Computed values

* ordered Zr0.75Hf0.25O2 (space group R-3m): SevenNet-0 (machine-learned potential) (remark: without LO-TO splitting) highest optical phonon frequency at Γ 600 cm⁻¹
* BAs (space group P63/mmc), +4.5% uniaxial strain along [11-20]: r2SCAN+rVV10 (remark: without LO-TO splitting) highest optical phonon frequency at Γ 811 cm⁻¹ [expt.: unstrained BAs (zinc blende, F-43m): highest zone-centre phonon 698 cm⁻¹ (single crystal, 294 K, Raman spectroscopy)]
* GaIn2As3 (space group I-4m2), cell parameters taken from In2GaSb3: r2SCAN meta-GGA (remark: without LO-TO splitting) highest optical phonon frequency at Γ 188 cm⁻¹
* AlInPAs (space group Pmm2), [100], [001] shear strain component = +3%: GGA-PBEsol (remark: without LO-TO splitting) highest optical phonon frequency at Γ 400 cm⁻¹